Calculated properties

scheelite-type RbTcO4 (space group I41/a) by PBEsol → static dielectric constant 5.5
delta′-Ti2N (space group I41/amd) by revPBE → electronic DOS in a window of about ±0.4 eV centered on the Fermi energy 0.464 states/eV per atom
ruthenium palladium aluminum iodide RuPd4AlI2 (space group I4/mmm), two-dimensional structure, 1-layer slab by LDA (VWN) → electronic DOS in a window of about ±0.2 eV centered on the Fermi energy 0.863 states/eV per atom
calcium nitride CaN2 (space group I4/mmm), point defect O(N), site fraction 1/16 by LDA (remark: doubtful: it includes the strain energy of another functional's geometry) → substitutional energy -1.44 eV
(111)-oriented L12 FeNi3 surface (space group Pm-3m), thickness t = 8.2 Å by vdW-DF-cx (remark: doubtful: it includes the strain energy of another functional's geometry) → γ_surf 2.74 J/m^2
lanthanum silver copper selenide La2AgCuSe4 (space group Pma2) by r2SCAN+D4 (remark: doubtful: it includes the strain energy of another functional's geometry) → formation energy -1.52 eV/atom
Cd2Zn3S3Se2 (space group Cm) by r²SCAN → volume per atom 23.0 Å3/atom
scandium gallium zinc oxide ScGaZnO4 (space group R3m), (11-20) facet, thickness t = 4.9 Å by HSE03 → theoretical Eg 3.81 eV
(11-20)-oriented Al2CO surface (space group P-6m2), thickness t = 8.7 Å by HSE06@PBE → ionization energy 5.72 eV
Ta4RuNi (space group I422), (100) surface, 9.4 Å film by MACE-MPA-0 (machine-learned potential) → γ_surf 2.45 J/m^2
Ba2YNbO6 (space group Fm-3m), (110) surface, 6.0 Å film by PW91 (remark: doubtful: it includes the strain energy of another functional's geometry) → γ_surf 1.28 J/m^2
HfWO4 (space group P21/c) by LDA → volume per atom 11.5 Å3/atom
(010)-oriented ordered AlP0.5As0.5 surface (space group Cm), thickness t = 17.9 Å by PBEsol → EA 4.53 eV
silver zinc tin oxide Ag2ZnSnO4 (space group C2/m) by HSE06 → theoretical smallest direct gap 1.999 eV
(11-20)-oriented wurtzite ZnS surface (space group P6_3mc), thickness t = 7.7 Å by PBE → γ_surf 0.37 J/m^2
(010)-oriented ordered Ge0.5Si0.5O2 surface (space group P2_1/c), thickness t = 6.6 Å by HSE06@PBE → ionization energy 9.86 eV
gallium indium phosphide GaIn6P7 (space group R3m), neutral point defect v(P) (site 1 of 7), 42-atom simulation cell, with respect to the elemental phases by r2SCAN+rVV10 (remark: doubtful: it includes the strain energy of another functional's geometry) → formation energy 2.72 eV
BeTi intermetallic (space group R-3m) by r²SCAN → lattice parameter a 4.143 Å, lattice constant c 5.073 Å, D_calc 3.758 g/cm³, mean nearest-neighbour (NN) spacing 2.536 Å, average distance between Be and its 8 nearest neighbours 2.537 Å
ordered In0.75Al0.25N (space group Pmmm) by PBE → D_calc 7.404 g/cm³, mean nearest-neighbour (NN) spacing 2.223 Å, lattice parameter a 3.209 Å, b lattice parameter 4.599 Å, lattice constant c 6.497 Å, average distance between In and its 6 nearest neighbours 2.321 Å
bismuth iron aluminum oxide Bi2FeAlO6 (space group R3), point defect Cd(Bi) (site 1 of 2), site fraction 1/8 by PBEsol (remark: not the ground state; doubtful) → substitutional energy 1.39 eV
alpha-Ge, point defect Ga(Ge), site fraction 1/32 by MACE-MPA-0 (machine-learned potential) → substitutional energy 0.05 eV
Nb2AsP (space group Imm2), (010) surface, 3.4 Å film by WC → ionization energy 5.00 eV
hcp Zn (space group P63/mmc), (10-10) surface, 6.8 Å film by RPBE → vacuum work function 4.13 eV [experimental value: Zn (P63/mmc): work function = 4.307 eV (photoelectric)]
copper vanadium oxide CuV2O6 (space group P-1), neutral point defect Va(O) (site 3 of 3), 36-atom host supercell by PBEsol → average outward movement of the atoms coordinating the defect site 0.166 Å, maximum atomic displacement in the host lattice 0.560 Å
(100)-oriented ordered In0.5Ga0.5N surface (space group Pmn2_1), thickness t = 8.4 Å by HSE06@PBE → theoretical smallest direct gap 1.851 eV [experimental value: In0.5Ga0.5N (alloy, wurtzite, P63mc): band gap = 1.75 eV (film, 295 K, optical absorption)]
zinc manganese selenide ZnMn2Se4 (space group Fd-3m) by r²SCAN → net spin moment 1.14 Bohr magnetons per atom
beta-Si3N4, point defect Bi(Si), site fraction 1/12 by r2SCAN0 (remark: doubtful) → total magnetic moment per cell 0.000 μ_B, max. atomic spin moment ms 0.000 μ_B
L11 PtCu (space group R-3m), (11-20) surface, 9.5 Å film by PBE → vacuum work function 4.80 eV
SnSi2Ge3 (space group Cm) by LDA → theoretical HOMO-LUMO energy gap ΔEHL 0.063 eV
Sb2SeSTe (space group P2/m), sheet, 1 layer by LDA → ionization energy 5.68 eV
molybdenum cobalt silicide MoCoSi (space group Pnma), (100) facet, thickness t = 12.1 Å by revPBE → electronic DOS in a window of about ±0.2 eV centered on the Fermi energy 0.965 states/eV per atom
iridium germanide IrGe (space group Pnma), (010) facet, thickness t = 7.1 Å by LDA → vacuum work function 4.97 eV